compound & symmetry & system & method & remark & result & expt. \\
\hline
Al$_{2}$O$_{6}$ScY & R$\bar{3}$, #148 & - & SevenNet-l3i5 (machine-learned potential) & - & formation enthalpy -3.13 eV per atom & - \\
Mg2ZrPt3 & P4/mmm & - & MACE-MPA-0 (machine-learned potential) & without LO-TO splitting & highest Γ-point phonon frequency 289 cm-1 & - \\
As$_{4}$Ga$_{5}$N & I$\bar{4}$m2, #119 & - & PBEsol & - & formation enthalpy -0.20 eV per atom & - \\
Y4Fe4B3C & I4mm & - & r2SCAN+rVV10 & - & formation enthalpy -0.29 eV per atom & - \\
MoNbS$_{8}$Ta$_{2}$ & Pmm2, #25 & - & rVV10 & - & electronic density of states near the Fermi level (within about 0.4 eV) 0.585 states/eV per atom; modulus of rigidity (Hill average) 26.47 GPa; Young's modulus (Voigt–Reuss–Hill average) 68.23 GPa; ν$_{VRH}$ 0.289 & - \\
TaC (tantalum monocarbide) & Cmcm, #63 & - & r²SCAN & - & volume per atom 12.3 Å³/atom & TaC (Fm-3m): volume 11.04 Å³/atom (diffraction) \\
beta-gallium(II) sulfide & P6$_{3}$/mmc, #194 & +2.25% strain along the [0001] axis, no transverse cell relaxation & DD-r2SCANH & - & calculated E$_{g}$^dir 3.301 eV & unstrained GaS (P63/mmc): smallest direct gap 3.05 eV \\
RbYIn2I6 & R3 & - & r²SCAN & - & direction-averaged hole mass m$_{h}$ (harmonic mean) 0.806 m_0; modulus of rigidity (Hill average) 1.80 GPa; Young's modulus (Voigt–Reuss–Hill average) 5.13 GPa; single-crystal elastic constant C11 14.54 GPa; single-crystal elastic constant C12 12.55 GPa & - \\